{"compound": "L12 ZrRh3", "method": "AM05", "C33 [GPa]": 356, "C44 [GPa]": 164, "C66 [GPa]": 164}
{"compound": "V6O13", "space_group": "C2/m", "method": "r²SCANh", "C33 [GPa]": 280, "C44 [GPa]": 64.4, "C66 [GPa]": 56.2}
{"compound": "LiF", "space_group": "Fm-3m", "method": "HSE06", "C33 [GPa]": 123, "C44 [GPa]": 66.2, "C66 [GPa]": 66.2, "experimental value": "C44 = 63 GPa (rock-salt, single crystal, 293 K)"}
{"compound": "tetragonal WSi2", "space_group": "I4/mmm", "method": "revPBE", "C33 [GPa]": 522, "C44 [GPa]": 196, "C66 [GPa]": 196, "experimental value": "C33 = 552.3 GPa, C44 = 211.6 GPa, C66 = 217.5 GPa"}
{"compound": "celestine (SrSO4)", "space_group": "Pnma", "method": "r²SCAN+D3", "C33 [GPa]": 134, "C44 [GPa]": 3.9, "C66 [GPa]": 28.5}
{"compound": "delafossite CoPdO2", "space_group": "R-3m", "method": "RPBE", "C33 [GPa]": 456, "C44 [GPa]": 55.9, "C66 [GPa]": 88.7}
{"compound": "Ni3V2O8", "space_group": "Cmce", "method": "PBE+U", "C33 [GPa]": 204, "C44 [GPa]": 57.5, "C66 [GPa]": 56.7}
{"compound": "rocksalt PbTe", "space_group": "Fm-3m", "method": "BLYP", "C33 [GPa]": 81.8, "C44 [GPa]": 14.2, "C66 [GPa]": 14.2, "experimental value": "C44 = 13.4 GPa (300 K)"}